Simulation summary

Task: estimate the HSE06 result for Ca_Na in Rb2Na2ThO4 [C2/m] (sublattice concentration 1/6) (remark: doubtful: it includes the strain energy of another functional's geometry).
Answer: substitution energy E_sub -1.13 eV

Task: estimate the HSE06 result for the (11-20) face of LaSF [P-6m2] (16.4 Å slab).
Answer: electron affinity χ 2.95 eV

Q: What does HSE06 give for Ta2VO6 [C2/m]?
A: The atomic volume is 12.6 A^3/atom.
Measurements on Ta2VO6 (P42/mnm) find a volume of 11.05 Å³/atom (diffraction).

Q: What does HSE03 give for the (001) face of HfTaC2 [P4/nmm] (9.0 Å slab)?
A: The D(E) averaged from about 0.2 eV below to about 0.2 eV above E_F is 0.229 states/eV per atom.